According to HSE06, YBS3 (C2/m, No. 12) has a computed lowest direct bandgap of 2.687 eV.
Experimentally, OsSbS (P21/c) has a band gap of 1.2 eV (powder, 300 K, handbook value). At the HSE06 level, OsSbS (P2_1/c, No. 14) shows a computed lowest direct bandgap of 2.069 eV.
According to DD-r²SCANH, Ca2TaNO3 (Cmcm, No. 63) (lattice parameters set to Sr2TaNO3 values) has a computed lowest direct bandgap of 2.535 eV.
At the r²SCANh level, CuHg2GaSe4 (I-42m) shows a computed lowest direct bandgap of 0.454 eV.
Measurements on SiO2 (P42/mnm) find an optical gap of 8.75 eV (single crystal, 290 K, optical absorption threshold). According to HSE06, β-cristobalite SiO2 (I-42d) has a computed lowest direct bandgap of 7.587 eV.
At the TASK level, InGa2P3 (I-4m2) (at 2 GPa) shows a computed lowest direct bandgap of 2.371 eV.
Experiment gives Cu2ZnI4 (I-42m) a band gap of 3.1 eV (film, optical absorption). According to GW (G0W0 from r²SCAN), Cu2ZnI4 (I-42m, No. 121) (+2% axial strain in the [100] direction) has a computed lowest direct bandgap of 2.874 eV.
At the HSE06 level, Mg3Zn2S3Se2 (R3m) (at 3 GPa) shows a computed lowest direct bandgap of 3.333 eV.
According to DD-RSH-CAM, BaSrZnF6 (Imm2, No. 44) has a computed lowest direct bandgap of 11.02 eV.
At the HSE06 level, BeCdSi2P4 (I-4, No. 82) shows a computed lowest direct bandgap of 2.081 eV and a harmonic average of the effective mass of holes over crystal directions of 0.322 m0.
At the DSH level, AuS2Cl (C2221) (on the lattice of AuS2Br) shows a computed lowest direct bandgap of 2.324 eV.
According to HISS, InAl2N3 (P3m1, No. 156) (ε_biax = +0.75% in the (10-10) plane) has a computed lowest direct bandgap of 2.773 eV.
In the lab, CuGaSe2 (I-42d) shows a band gap of 1.68 eV (bulk). According to HSE06, chalcopyrite CuGaSe2 has a computed lowest direct bandgap of 1.378 eV.
According to HISS, YLuO3 (Pnma, No. 62) (ε_biax = +3% in the (001) plane) has a computed lowest direct bandgap of 6.758 eV.
At the r²SCAN0 level, Ga2AlPSb2 (I-4m2, No. 119) shows a computed lowest direct bandgap of 2.188 eV.
When SiC (3C, F-43m) at ambient pressure is measured, the smallest direct gap is 6.0 eV (298 K). According to GLLB-SC, 6H-SiC (P63mc) (at 7.5 GPa) has a computed lowest direct bandgap of 4.450 eV.